We ran r2SCAN meta-GGA on Au<sub>Zn</sub> in Ba<sub>2</sub>ZnAs<sub>2</sub> (C2/c) (1 in 6) (remark: doubtful: the moment doesn't fit the electron count, so bands are partly filled on this k-mesh) and found that its total spin magnetic moment of the cell is 0.515 μ_B and its largest on-site spin moment is 0.031 μ_B.
In the lab, Fe (Im-3m) shows a work function of 4.81 eV ((111) face). We ran rMS-RPBEl on Fe(111) (Fm-3m) (5.9 Å film) (remark: doubtful) and found that its electron work function is 4.6 eV.
We ran PET-MAD-S 1.6 (machine-learned potential) on AgCuZn<sub>2</sub> (I-4m2) and found that its second-order elastic constant C<sub>44</sub> is 46.65 GPa and its VRH Poisson's ratio is 0.389.
We ran r2SCAN+SOC on neutral V<sub>Sb</sub> (5-fold site) in BaAgCuSb<sub>2</sub> (P4/nmm) (30-atom cell) and found that its density of states N(E) averaged over approximately E<sub>F</sub> ± 0.4 eV is 0.333 states/eV per atom.
We ran PET-OMat-S (machine-learned potential) on FeRu<sub>2</sub>Ni<sub>2</sub>Cu (C2) (remark: not the ground state) and found that its VRH shear modulus G is 82.20 GPa, its VRH-averaged elastic modulus E is 209.3 GPa, its frequency of the highest optical mode at Γ in the computed cell is 263.3 cm^-1, its ΔE<sub>mix</sub> vs. C2 Ru<sub>3</sub>Ni<sub>2</sub>Cu and C2 Fe<sub>3</sub>Ni<sub>2</sub>Cu is 44.07 meV per atom, its VRH Poisson's ratio is 0.273 and its longitudinal sound speed in the polycrystalline material is 5.122 km/s.
We ran r2SCAN meta-GGA on a (110) film of LaSc<sub>2</sub>Al<sub>3</sub> (about 12 Å thick (on the ordered crystal's own axes)) and found that its density of states N(E) averaged over approximately E<sub>F</sub> ± 0.2 eV is 0.511 states/eV per atom.
When NbW<sub>3</sub>Mo<sub>2</sub>(010) (Imma) (9.5 Å film) is calculated with r2SCAN meta-GGA, the density of states N(E) averaged over approximately E<sub>F</sub> ± 0.2 eV is 0.791 states/eV per atom.
We ran HSE06 hybrid DFT on Ba<sub>2</sub>OsBiO<sub>6</sub> (R-3) (remark: not the ground state) and found that its calculated max. energy gap near E<sub>F</sub> is 2.191 eV, its calculated energy gap between occupied and unoccupied states is 2.191 eV and its largest on-site spin moment is 1.695 μ_B.
When the (110) surface of SrCaAuN (Cmcm) (10.8 Å film) is calculated with r2SCAN meta-GGA, the γ<sub>surf</sub> is 1.1 J/m².
We ran r2SCAN+rVV10 on RuAg<sub>2</sub>O<sub>2</sub>F<sub>4</sub> (C2/m) and found that its formation energy from the elements is -1.3 eV/atom.
When a neutral As-on-In antisite (next to 3 As and 1 P) in In3P2As (P63mc) (36-atom cell) is calculated with r2SCAN meta-GGA, the mean outward NN displacement Δr around the defect is -0.003 Å and the displacement d<sub>max</sub> of the most displaced host atom is 0.080 Å.
When the (100) surface of imiterite (Ag2HgS2) (P21/c) (11.6 Å film) is calculated with HSEsol, the calculated minimum direct band gap is 1.673 eV.